We ran vdW-DF2 on chalcopyrite copper indium diselenide and found that its incompressibility is 42 GPa. As measured, it has a bulk modulus of 72 GPa (X-ray diffraction in a diamond anvil cell).